| formula | space group | system | functional | remark | result | experiment |
|---|---|---|---|---|---|---|
| NiMn₂SnO₆ | R3 | - | MACE-MPA-0 (machine-learned potential) | not the ground state | mean atomic volume 11.1 Å³ per atom | - |
| PdIn₄ | C2/m | - | PET-OMat-S (machine-learned potential) | - | G_Hill 5.24 GPa; Hill-averaged Young's modulus 14.98 GPa; Poisson's ratio (Hill) 0.429; polycrystalline longitudinal elastic wave velocity vl 2.333 km/s; aggregate shear-wave velocity VS 0.820 km/s; Debye characteristic temperature from elastic data 96.06 K | - |
| BaW₆O₁₈ | P6mm | +1.5% biaxial strain in the (0001) plane | GGA-PBEsol | - | density of states within about 0.4 eV of the Fermi energy 0.173 states/eV per atom; average in-plane normal stress (+ tensile, − compressive) 6.341 GPa | - |
| Ta₄WC₅ | I4/m | +4.5% uniaxial strain along [001] | r²SCAN | - | density of states within about 0.2 eV of the Fermi energy 0.355 states/eV per atom | - |
| CuBiSCl₂ | Cmcm | - | GGA-PBE | - | a-axis lattice constant 4.081 angstrom; b lattice parameter 13.13 angstrom; c lattice constant 8.460 angstrom; density ρ 5.499 g/cm^3; ⟨dNN⟩ 2.556 angstrom; d_min(Bi–first shell) 2.728 angstrom | a = 3.969, b = 12.786, c = 8.597 Å (diffraction, on the paper's own axes) |
| CsCl-type TiCu | - | - | PET-OMat-S (machine-learned potential) | - | polycrystalline longitudinal elastic wave velocity vl 5.206 km/s; aggregate shear-wave velocity VS 2.412 km/s; Debye characteristic temperature from elastic data 331.2 K | Cu0.5Ti0.5 (alloy, amorphous): Debye temperature = 326 K (calorimetric, melt-spun ribbon, from low-temperature T^3 term, pulse calorimetry) |
| CoRuSi₂Ge₂ | R-3m | on the lattice of CoNiSi2Ge2 | GGA-PBE | - | density of states at the Fermi level 0.522 states/eV per atom | - |
| sulvanite copper tantalum sulfide | - | - | PET-OMat-S (machine-learned potential) | - | mean atomic volume 21.1 Å³ per atom | - |
| ordered Cs₀.₅Rb₀.₅GeCl₃ | Pm | +0.8% uniaxial strain along [100] | SevenNet-0 (machine-learned potential) | - | mean atomic volume 35.8 Å³ per atom | - |
| SnSb2Te4 | - | sheet | DFT-LDA | - | computed electronic band gap 0.61 eV | - |
| GeHf₂N₄ | P2₁/m | - | GGA-PBE | doubtful | direction-averaged hole mass mh (harmonic mean) 1.381 m_e | - |
| PbGeSSe | Pmn2₁ | +4.5% shear strain between [001] and [100] | GGA-PBEsol | - | computed electronic band gap 0.40 eV | - |
| Sn₂Si₂CGe₃ | R3m | at 1 GPa | r²SCAN | - | mean atomic volume 21.8 Å³ per atom | - |
| Sr₃SeTe₂ | P-6m2 | on the lattice of Ca3SeTe2 | GGA-PBEsol | - | electron effective mass m* 0.40 m_e | - |
| CsRbTiCl₆ | F-43m | - | GGA-PBEsol | - | density ρ 3.140 g/cm^3; ⟨dNN⟩ 2.609 angstrom; a-axis lattice constant 10.04 angstrom; mean bond length between the Ti site and its 6 nearest neighbours 2.339 angstrom | - |
| SnWO5 | Pmn21 | -4.5% biaxial strain in the (010) plane, other dimensions held | PBE0@PBE | - | computed minimum direct energy gap 3.756 eV | - |